DFT results

With DFT-PBEsol, we obtain for ordered In0.4Al0.6As (space group R3m, no. 160) (remark: doubtful) a mean electronic relative permittivity of 11.37, a mean lattice thermal conductivity at 300 K of 17.48 W/(m K), a lattice thermal conductivity across the c axis at 300 K of 20.91 W/(m K), a lattice thermal conductivity along the c axis at 300 K of 10.63 W/(m K), a mean lattice thermal conductivity at 300 K with a single isotope of each element of 17.50 W/(m K) and a long-wavelength refractive index (mean over directions) of 3.371.

Calculations on AgSr2LiO4 (space group P4/mmm, no. 123) with r2SCAN+rVV10 yield an energy of formation of -2.06 eV per atom.

Calculations on alpha-VSr2O4 (ε_biax = +3% in the (001) plane) with optB88-vdW yield a density of states within about 0.2 eV of the Fermi level of 0.451 states/eV per atom, a spin polarisation near the Fermi level of 85.74 % and a largest spin moment on one atom of 0.723 μB.

Calculations on MgScTiCSn (space group Pmmm, no. 47) (uniaxial strain ε = +2.25% along [010]) with DFT-HSE06 yield a lowest optical phonon at the zone centre (negative if imaginary) of 121.3 cm⁻¹.

Calculations on Pt3Se4Te2 (space group P3m1, no. 156) (uniaxial ε_[11-20] = +1.6%, ε_⊥ = 0) with rVV10 (remark: without LO-TO splitting) yield a top optical phonon of 194 cm⁻¹.

With EAM (force field), we obtain for PtCo5Mo2 (space group Amm2, no. 38) (remark: doubtful: it relaxed to a cell whose proportions differ from the given one's by over 8%) a bulk modulus of 167 GPa.

Calculations on ordered AlSb0.75As0.25 (space group P-43m, no. 215) with DFT-HSE06 (remark: doubtful: it includes the strain energy of another functional's geometry) yield an energy of mixing from AlAs and AlSb in the F-43m structure of 25.53 meV/atom.

Calculations on W2IrNi (space group Pmmm) with DFT-PBEsol yield a resistivity at 300 K of 15.1 μΩ cm.

With DFT-PBEsol, we obtain for BTaO4 (space group F-43m, no. 216) a Poisson's ratio (Hill average) of 0.378, a longitudinal speed of sound in a polycrystal of 6.949 km/s, a transverse speed of sound in a polycrystal of 3.081 km/s and an elastic Debye temperature of 392.3 K.

With MACE-MPA-0 (machine-learned potential), we obtain for SnPdPtMg (space group Pmmm, no. 47) (remark: without LO-TO splitting) a top optical phonon of 223 cm⁻¹.

Calculations on 9R perovskite barium metasilicate (uniaxial strain ε = -4.5% along [1-100]) with M05-2X yield a calculated band gap of 9.37 eV.

Calculations on cubic diamond (carbon) (uniaxial strain ε = -1.2% along [111]) with GFN1-xTB (tight binding) yield a calculated band gap of 5.93 eV. Measurements on unstrained C (diamond, Fd-3m) find a band gap of 5.5 eV.

With DFT-r2SCAN, we obtain for orthorhombic SZO (space group Pnma, no. 62) ([010], [100] shear strain component = +4.5%) a mean distance to the nearest neighbour of 2.181 Å, a shortest distance from Sr to its first shell of neighbours of 2.519 Å and a longest distance from Sr to its first shell of neighbours of 2.967 Å.

Calculations on HfGe3O8 (space group Cmmm) with DFT-PBEsol yield an energy of formation of -2.15 eV per atom.

Calculations on MgCd3S2Se2 (space group R3m) with DFT-HSE06 yield a lowest optical phonon at the zone centre (negative if imaginary) of 48.69 cm⁻¹.

With rev-vdW-DF2, we obtain for NiFeRh4La2B2 (space group I4/mmm, no. 139) a net moment of 0.16 μB per atom.